Calculated properties

Within PET-MAD-S 1.6 (machine-learned potential), Al2As2GaP [I-4m2, #119] (-1% uniaxial strain along [001]) is found to have an average volume per atom of 22.0 A^3/atom.
MgMn4Se2Te3 [I-4m2] was studied in DFT-HSE06, where its average volume per atom equals 30.2 A^3/atom.
the magnesium indium aluminum oxide MgInAlO4 [R3m, #160] was studied in MS0, where its average volume per atom equals 11.2 A^3/atom.
Within DFT-HSE06, the rubidium iron selenide RbFeSe2 [C2/c, #15] (+1.6% biaxial strain in the (010) plane) is found to have an average volume per atom of 32.3 A^3/atom.
In5N2As2Sb [R3m] was studied in DFT-PBEsol, where its average volume per atom equals 23.6 A^3/atom.
MgY3C [Pm-3m] was studied in DFT-HSE06, where its average volume per atom equals 24.9 A^3/atom.
Ag2S4SiZn [Pc, #7] was studied in DFT (LDA), where its average volume per atom equals 19.6 A^3/atom.
the strontium indium rhodium oxide Sr2InRh3O8 [R3m, #160] was studied in mBEEF, where its average volume per atom equals 14.3 A^3/atom.
Ba2OTe [P4/mmm, #123] was studied in DFT-PBEsol, where its average volume per atom equals 33.5 A^3/atom. Measurements on Ba2OTe (P4/nmm) find a volume of 31.49 Å³/atom (200 K, diffraction).
BaCa2OP2Sr [I4mm, #107] (+0.5% uniaxial strain along [001]) was studied in DFT-HSE06, where its average volume per atom equals 24.7 A^3/atom.
Within DFT-HSE06, MoN [R3m] is found to have an average volume per atom of 9.8 A^3/atom. When MoN (P63mc) is measured, the volume is 10.01 Å³/atom (diffraction).
the hafnium iridium carbide Hf2Ir6C [Fm-3m, #225] was studied in DFT-PBEsol, where its average volume per atom equals 14.2 A^3/atom.
Within DFT (LDA), AsCo2S2Sb [P21, #4] is found to have an average volume per atom of 14.7 A^3/atom.
the barium aluminum oxide Ba2Al2O5 [C2/m, #12] was studied in DFT-PBEsol, where its average volume per atom equals 13.9 A^3/atom.
Within DFT-HSE06, Al2In2N3P [Pmm2, #25] is found to have an average volume per atom of 14.8 A^3/atom.
Within DFT-r2SCAN, the barium rhodium niobium oxide Ba2RhNbO6 [Fm-3m, #225] is found to have an average volume per atom of 13.3 A^3/atom.
intermetallic Pd3In2 [P-3m1, #164] was studied in r²SCAN+SOC, where its average volume per atom equals 18.8 A^3/atom.
SrMgPt2Al [I-4m2] was studied in DFT-r2SCAN, where its average volume per atom equals 20.5 A^3/atom.
FeCu4S4 [I-42m] (at 3 GPa) was studied in DFT-r2SCAN, where its average volume per atom equals 16.1 A^3/atom.
Within PET-OMat-S (machine-learned potential), the yttrium silicide Y3Si [Pm-3m, #221] is found to have an average volume per atom of 25.3 A^3/atom.
Within DFT-r2SCAN, ZrNbWPd [Immm] (+2% uniaxial strain along [010]) is found to have an average volume per atom of 17.5 A^3/atom.
Within DFT-PBEsol, A-type O3Y2 is found to have an average volume per atom of 13.3 A^3/atom. Measurements on O3Y2 (Ia-3) find a volume of 14.87 Å³/atom (diffraction).
Y6WO12 [R-3] was studied in DFT-r2SCAN, where its average volume per atom equals 13.5 A^3/atom. Experimentally, it has a volume of 13.45 Å³/atom (diffraction).
the manganese bismuth selenide Mn2BiSe [C2/m, #12] was studied in HSEsol, where its average volume per atom equals 22.1 A^3/atom.
Within HISS, CdMgSTe [R3m, #160] is found to have an average volume per atom of 28.6 A^3/atom.
Within DFT-HSE06, AsPSiZn [I212121, #24] is found to have an average volume per atom of 20.3 A^3/atom.
Hf3SSe2Te3 [P3m1, #156] (-1.5% biaxial strain in the (0001) plane) was studied in HSE06+D3(BJ), where its average volume per atom equals 24.8 A^3/atom.
Au2Ba3Br2O4Sr [Cm, #8] was studied in DFT-PBEsol, where its average volume per atom equals 25.2 A^3/atom.
Within DFT-PBEsol, Au2Ga2SeS3 [Cm] is found to have an average volume per atom of 23.8 A^3/atom.
Mg3S2Se4Zn3 [Cm, #8] (+2% uniaxial strain along [010]) was studied in DFT-HSE06, where its average volume per atom equals 23.7 A^3/atom.
Within r²SCAN+SOC, Mg2Pb4S5Se [Pmm2, #25] is found to have an average volume per atom of 24.2 A^3/atom.
zinc-blende BiGa was studied in DFT-PBEsol, where its average volume per atom equals 31.7 A^3/atom.